With optB88-vdW, we obtain for AsB2N in P-6m2 a theoretical VBM–CBM gap of 0.00 eV.
Calculations on ordered In0.75Ga0.25N in P-43m with GGA-PBEsol yield a volume per atom of 14.4 Å³ per atom.
With PET-OMat-S (machine-learned potential), we obtain for Mg2O7Re2 in Fd-3m a Hill shear modulus of 70.01 GPa, a Hill-averaged Young's modulus of 182.0 GPa, a second-order elastic constant C11 of 245.3 GPa, a second-order elastic constant C12 of 104.1 GPa, a second-order elastic constant C44 of 69.65 GPa and a ν (Hill average) of 0.299.
With EAM (force field), we obtain for NiPt in Pm-3m a volume per atom of 12.3 Å³ per atom.
With PBE+U, we obtain for HoB2 in P6/mmm (+1% biaxial strain in the (0001) plane) a mean Fermi velocity ⟨vF⟩ of 6.049 10⁵ m/s, a largest on-site spin moment of 3.981 Bohr magnetons, a strain-induced change in total energy of 2.662 meV per atom and a half-trace of the in-plane stress tensor (compression negative) of 3.767 GPa.
Calculations on Al2NiRu in P4/mmm (+3.6% uniaxial strain along [001], other dimensions held) with GGA-PBEsol yield a theoretical VBM–CBM gap of 0.00 eV.
Calculations on As7GeZr4 in Pm with r2SCAN meta-GGA yield a theoretical VBM–CBM gap of 0.00 eV.
Calculations on Al4AsPSb2 in Cm (+1% biaxial strain in the (100) plane) with GGA-PBEsol yield a min. optical phonon freq. at Γ (imag. as negative) of 55.11 1/cm.
With r2SCAN meta-GGA, we obtain for Sr2ZrRuO6 in I4/m (-1.5% biaxial strain in the (001) plane) (remark: doubtful: the average over energy may be far from the value at the Fermi level itself, and can even change the other way) a density of states within about 0.2 eV of the Fermi energy of 0.276 states/eV per atom.
Calculations on ordered Si0.5Ge0.5 in P-3m1 with DFT-LDA (remark: doubtful: it includes the strain energy of another functional's geometry) yield an E_form of 0.03 eV atom⁻¹.
With GGA-PBEsol, we obtain for As2B5P3 in R3m a me* of 0.32 mₑ.
With r2SCAN meta-GGA, we obtain for GeO8Si2Ti in P-1 (at 12 GPa) a lattice parameter a of 4.294 Å, a b lattice parameter of 5.067 Å, a unit-cell parameter c of 5.078 Å, a ρ of 4.982 g/cm^3 and a ⟨dNN⟩ of 1.776 Å.
With GGA-PBEsol, we obtain for scandium nitride in P6_3mc (on the lattice of InN) a theoretical lowest direct bandgap of 2.840 eV. In experiments on unstrained ScN (rock-salt, Fm-3m), the smallest direct gap is 2.1 eV.
Calculations on Ge2O6ScTa in Pmm2 with DFT-LDA yield a directionally averaged hole effective mass (harmonic mean) of 0.774 mₑ.
With GW (G0W0 from PBE), we obtain for wurtzite silicon carbide (started as wurtzite) a theoretical VBM–CBM gap of 3.17 eV. As measured, it has a band gap of 3.33 eV (2H, indirect, exciton gap).
Calculations on BiLu5Ni2 in I4/mcm with GGA-PBE yield a largest on-site spin moment of 0.000 Bohr magnetons.
With GGA-PBE, we obtain for CCr3Fe3 in Fd-3m a net magnetic moment μ of 0.19 μ_B/atom.
With GGA-PBEsol, we obtain for lithium niobate in C2/m (remark: without LO-TO splitting) an ω_max(Γ) of 750 1/cm. As measured, LiNbO3 (R-3) has a highest zone-centre phonon of 738 cm⁻¹ (powder, Raman scattering).
With WC, we obtain for ordered AlP0.5As0.5 in R3m a me* of 0.31 mₑ.
With r2SCAN meta-GGA, we obtain for GaGeO7ScSi in P1 (-1% biaxial strain in the (001) plane) (remark: without LO-TO splitting) an ω_max(Γ) of 1075 1/cm.
With GGA-PBE, we obtain for an ultrathin sheet of Bi2GeTe4 (+1% uniaxial strain along a shortest lattice vector) a strain-induced change in total energy of 0.447 meV per atom and a uniaxial membrane stress (negative in compression) of 0.691 N/m.
With PBE+D3(BJ), we obtain for NbS5Se3W3 in Pm (+2.25% biaxial strain in the (001) plane) a maximum first-shell bond length around niobium of 2.573 Å and a (001) out-of-plane strain of -0.725 %.
With r2SCAN meta-GGA, we obtain for Cd4CBr4 in I4/mmm an E_form of -0.28 eV atom⁻¹.
Calculations on HfSe2Te2W in P-6m2 (+2% uniaxial strain along [11-20]) with r2SCAN+D3(BJ) yield a volume per atom of 24.9 Å³ per atom.
Calculations on Si5Sn in C2/m with HSE06@PBE yield a theoretical VBM–CBM gap of 0.83 eV.
With r2SCAN meta-GGA, we obtain for Ta2Nb3C5 in Immm (+1.5% uniaxial strain along [100]) a density of states within about 0.2 eV of the Fermi energy of 0.340 states/eV per atom, a strain-induced change in total energy of 4.011 meV per atom and a uniaxial stress σ (positive in tension) of 7.666 GPa.
With GGA-PBEsol, we obtain for SSeSn3Te in I4mm (on the lattice of Pb3SSeTe) a ⟨dNN⟩ of 2.833 Å and a mean bond length between the Sn site and its 6 nearest neighbours of 3.097 Å.
Calculations on AgBr3Cl3Cs2In in Cmcm with GGA-PBEsol yield a ρ of 4.541 g/cm^3, a ⟨dNN⟩ of 2.818 Å, a lattice parameter a of 10.93 Å, a b lattice parameter of 10.76 Å and a unit-cell parameter c of 10.38 Å.
Calculations on O8Si3Ti in C2 with SevenNet-l3i5 (machine-learned potential) yield a volume per atom of 17.8 Å³ per atom.
Calculations on ordered Hg0.5Zn0.5S in P3m1 with PET-MAD-S 1.6 (machine-learned potential) yield a min. optical phonon freq. at Γ (imag. as negative) of 38.13 1/cm.
With GGA-PBEsol, we obtain for Pb4Se7Sn3 in R3m (remark: doubtful: it includes the strain energy of another functional's geometry) an energy per atom referenced to the R-3m-ordered phase with 43% unlike pairs of -0.669 meV per atom.
With PET-OMat-S+D3(BJ) (machine-learned potential), we obtain for AlGa6P7 in R3m (+1% uniaxial strain along [11-20]) a strain-induced change in total energy of 0.827 meV per atom and a uniaxial stress σ (positive in tension) of 1.286 GPa.